Calculated properties

GGA-PBE gives CaSc2HfO6 (space group R32) a calculated smallest direct gap of 2.905 eV.

PBE+D3(BJ) predicts that Al3P2As (space group I-4m2) has a lowest optical phonon at the zone centre (negative if imaginary) of 102.7 cm⁻¹.

HSE predicts that TiSi2O6 (space group C2) has a calculated smallest direct gap of 6.080 eV.

GGA-PBE gives a sheet of Bi2Te2Se (+2.4% biaxial strain in its plane) a calculated band gap of 0.65 eV.

GGA-PBEsol predicts that Sc2Al2C2Si (space group R3m) has a density of states within about 0.2 eV of the Fermi level of 0.548 states/eV per atom.

r²SCAN gives V5B2Si (space group I4/mcm) (+2% uniaxial strain along [110]) a volume of 11.2 Å³ per atom. In experiments on unstrained V5B2Si (I4/mcm), the volume is 11.38 Å³/atom (diffraction).

rev-vdW-DF2 gives ordered PtSe1.25Te0.75 (space group P3m1) a lattice constant a of 3.900 Å, a lattice constant c of 20.20 Å, a density of 9.720 g/cm³ and a mean distance to the nearest neighbour of 2.608 Å.

PW91 gives ferroelectric LiNbO3 a volume of 10.9 Å³ per atom. As measured, it has a volume of 10.55 Å³/atom (diffraction).

LDA predicts that a free-standing 2D crystal of Sn2VSe6 (+0.75% biaxial strain in its plane) has a net moment of 0.08 μB per atom.

GGA-PBE gives PbF2 (space group Fm-3m) (remark: without LO-TO splitting) a top optical phonon of 238 cm⁻¹. Experimentally, it has a highest zone-centre phonon of 257 cm⁻¹ (300 K, Raman scattering).

Stillinger-Weber (force field) predicts that ordered Cd0.5Hg0.5S (space group P-4m2) has a bulk modulus of 65 GPa.

SCAN predicts that rock-salt KF (remark: doubtful) has a hole mass (harmonic mean over directions) of 2.835 m_e.